r2SCAN gives SnGeSe₄ [C2, no. 5] (-3% uniaxial strain along [100]) a lowest optical phonon at the zone centre (negative if imaginary) of 49.56 cm⁻¹.

rigid-ion Morse (force field) predicts that Sn₂CaSrO₆ [Amm2, no. 38] has a shear modulus (Hill average) of 75.14 GPa, a Young's modulus (Hill average) of 190.8 GPa, a highest zone-centre vibration of the computed cell of 763.4 cm⁻¹, an energy of mixing from CaSnO3 and SrSnO3 in the Cmcm structure of 8.270 meV/atom, a Poisson's ratio (Hill average) of 0.270 and a longitudinal speed of sound in a polycrystal of 6.298 km/s.

PBEsol predicts that Al₂GaInO₆ [R3̄, no. 148] (+0.5% uniaxial strain along [0001]) (remark: without LO-TO splitting) has a top optical phonon of 683 cm⁻¹.

vdW-DF-C09 predicts that Pt6AuSb [Fm-3m] has a density of states within about 0.2 eV of the Fermi level of 0.866 states/eV per atom.

vdW-DF-cx predicts that Al₂GaFe₃ [P4/mmm, no. 123] has a net moment of 0.35 μB per atom.

r2SCAN+rVV10 gives AlPt₂Ta [P4/mmm, no. 123] a volume of 15.1 Å³ per atom.

LDA gives BiSbS2Te [Cm] a shear modulus (Hill average) of 27.70 GPa, a Young's modulus (Hill average) of 69.15 GPa, a highest zone-centre vibration of the computed cell of 245.4 cm⁻¹ and a Poisson's ratio (Hill average) of 0.248.

GAM gives Pb₄SrSeS₄ [Imm2, no. 44] a volume of 29.4 Å³ per atom.

MS-PBEl predicts that ZnSc₂La [P4/mmm, no. 123] has a volume of 24.9 Å³ per atom.

r2SCAN predicts that CuP [Cmcm] (remark: doubtful) has a density of states within about 0.2 eV of the Fermi level of 0.389 states/eV per atom and a mean Fermi velocity of 6.994 10⁵ m/s.

SOGGA gives sodium tetrathiotantalate [P4̄3m, no. 215] (remark: without LO-TO splitting) a top optical phonon of 430 cm⁻¹.

WC predicts that MoRu3 [P63/mmc] has a density of states within about 0.2 eV of the Fermi level of 1.006 states/eV per atom.

r2SCAN+SOC gives NiPd₂Sc₃ [P4/mmm, no. 123] (-3% uniaxial strain along [110], other dimensions held) (remark: doubtful) an energy relative to the unstrained cell of 8.630 meV/atom.

MACE-MPA-0+D3(BJ) (machine-learned potential) predicts that HfSe2I2 [C2/m] has an energy of formation of -1.07 eV per atom.

optB88-vdW predicts that AlBN₂ [Cm, no. 8] (+1% biaxial strain in the (010) plane) has a calculated smallest direct gap of 2.852 eV.

WC gives Ga₄NP₂As [I4̄2m, no. 121] (remark: doubtful: it includes the strain energy of another functional's geometry) an energy of formation of -0.31 eV per atom.

RPA@r2SCAN predicts that mercuric silicofluoride [R3̄, no. 148] (remark: doubtful: it includes the strain energy of another functional's geometry) has an energy of formation of -2.65 eV per atom.

Measurements on ZrTe (P-6m2) find a volume of 23.68 Å³/atom (diffraction). HISS gives WC-type zirconium monotelluride a volume of 23.6 Å³ per atom.

HSE06 gives AlPt₂Sc₃ [Immm, no. 71] (-3% biaxial strain in the (001) plane, other dimensions held) (remark: without LO-TO splitting) a top optical phonon of 401 cm⁻¹.

HISS gives CaClI [C2/m, no. 12] (-3% uniaxial strain along [001]) a calculated band gap of 5.82 eV.

HSE12s gives Al₂Cu₂NiRhTa₂ [P4̄m2, no. 115] a density of states within about 0.2 eV of the Fermi level of 0.234 states/eV per atom.

r2SCAN gives TiW₂B₂ [P4/mbm, no. 127] an energy of formation of -0.61 eV per atom.

PBEsol gives Y₃CuN₂S₂ [P4̄m2, no. 115] a mean electron mass of 1.98 electron masses.

HSE06 predicts that TaIr [P4/mmm] (+1% uniaxial strain along [100]) has a lowest optical phonon at the zone centre (negative if imaginary) of 123.7 cm⁻¹.